First-principles data

When tetragonal SnS$_{2}$ (I$\bar{4}$2d) is calculated with hybrid DFT (HSE06), the computed bandgap is 3.02 eV. In the lab, SnS2 (P-3m1) shows a band gap of 2.28 eV (single crystal, XPS and inverse photoemission).
When cubic Y$_{2}$PtAu (Fm$\bar{3}$m) is calculated with hybrid DFT (HSE06), the computed bandgap is 0.00 eV.
We ran HSE06+D3(BJ) on rhombohedral C$_{5}$As$_{4}$ (R3c) and found that its computed bandgap is 2.79 eV.
When monoclinic Ba$_{2}$CaWO$_{6}$ (C2/m) (under uniaxial strain of +1% in the [001] direction) is calculated with DFT (LDA), the computed bandgap is 2.82 eV. Experiment gives unstrained Ba2CaWO6 (I4/m) a band gap of 3.6 eV (powder, diffuse reflectance).
We ran hybrid DFT (HSE06) on TaTi4Al5 (P4/mmm) and found that its computed bandgap is 0.00 eV.
When orthorhombic ZrPbO$_{4}$ (Cmmm) (keeping the ZrSnO$_{4}$ lattice) is calculated with DFT (r2SCAN), the computed bandgap is 2.00 eV.
We ran hybrid DFT (HSE06) on tetragonal MnFeZn$_{4}$ (P4/mmm) (under uniaxial strain of -0.8% in the [100] direction) and found that its computed bandgap is 0.00 eV.
When MgCd3Te4 (P3m1) is calculated with DD-r2SCANH, the computed bandgap is 2.29 eV.
When triclinic InPOS$_{3}$ (P1) (keeping the GaPOS$_{3}$ lattice) is calculated with DFT (LDA), the computed bandgap is 2.05 eV.
We ran HSE03 on monoclinic TaRu$_{2}$Pt (C2/m) and found that its computed bandgap is 0.00 eV.
We ran r2SCAN+D3(BJ)-ATM on monoclinic CaNbSbO$_{6}$ (Cm) and found that its computed bandgap is 3.52 eV.
When MgO (Fm-3m) is calculated with B1WC, the computed bandgap is 6.27 eV. Measurements on it find a band gap of 7.8 eV (magnesia).
When monoclinic KAgCdS$_{2}$ (P2/c) is calculated with RS-DDH, the computed bandgap is 3.47 eV. In experiments on KAgCdS2 (alloy, P-3m1), the band gap is 1.92 eV (diffuse reflectance).
We ran r2SCAN+D4 on cubic Na$_{3}$TeF (Pm$\bar{3}$m) (under uniaxial strain of +1.2% in the [111] direction) and found that its computed bandgap is 3.03 eV.
When monoclinic ZrO2 (P21/c) is calculated with hybrid DFT (HSE06), the computed bandgap is 5.21 eV. In experiments on it, the band gap is 5.5 eV.
When Na3In2GaO6 (P-31m) is calculated with DD-PBE0, the computed bandgap is 4.85 eV.